| crystal | space group | system | measured | functional | remark | result |
|---|---|---|---|---|---|---|
| GaInAsP | Cm, No. 8 | biaxial ε∥ = -3%, (010) plane | - | PET-OMat-S (machine-learned potential) | - | volume 24 Å³/atom |
| AlGaB2P4 | P-42m | - | - | MACE-MPA-0 (machine-learned potential) | without LO-TO splitting | top optical phonon 471 cm-1 |
| TlLuTe2 | R-3m | on the lattice of TlSbTe2 | - | PET-OMat-S (machine-learned potential) | - | elastic constant C44 22.57 GPa; Poisson's ratio (Hill average) 0.244; longitudinal speed of sound in a polycrystal 2.648 km/s; transverse speed of sound in a polycrystal 1.541 km/s; elastic Debye temperature 155.6 K |
| Bi2La | Cmce, No. 64 | - | - | PBEsol | - | energy of formation -0.8 eV/atom |
| MoWC2O2 | Cm, No. 8 | - | - | PBE+D3(BJ) | - | shortest distance from W to its first shell of neighbours 2.093 Å; longest distance from W to its first shell of neighbours 2.127 Å |
| Si5C7 | Cm, No. 8 | biaxial ε∥ = -1%, (010) plane | - | r2SCAN | - | volume 10 Å³/atom |
| β-tin Si | I41/amd, No. 141 | - | Si (Fd-3m): longitudinal speed of sound = 9101 m/s, transverse speed of sound = 5.42 km/s (average value); Si (diamond, Fd-3m): Debye temperature = 645 K (300 K) | AM05 | - | longitudinal speed of sound in a polycrystal 7.724 km/s; transverse speed of sound in a polycrystal 4.102 km/s; elastic Debye temperature 553.9 K |
| CoRuPd2Ge2 | P-6m2, No. 187 | - | - | SevenNet-l3i5 (machine-learned potential) | - | shear modulus (Hill average) 23.33 GPa; Young's modulus (Hill average) 67.50 GPa; elastic constant C11 255.8 GPa; elastic constant C12 235.4 GPa; elastic constant C13 147.6 GPa; elastic constant C33 324.9 GPa |
| Pt4Se5Te3 | P3m1 | - | - | rev-vdW-DF2 | - | energy of formation -0.4 eV/atom |
| GeSc2Se2Te2 | - | sheet | - | r2SCAN | doubtful: it includes the strain energy of another functional's geometry | energy of formation -1.1 eV/atom |
| rocksalt BaS | - | biaxial ε∥ = +1%, (001) plane | unstrained BaS (Fm-3m): volume = 32.58 Å³/atom (diffraction) | WC | - | volume 33 Å³/atom |
| BaSrHfZrO6 | F-43m | - | - | LDA | - | energy of formation -3.7 eV/atom |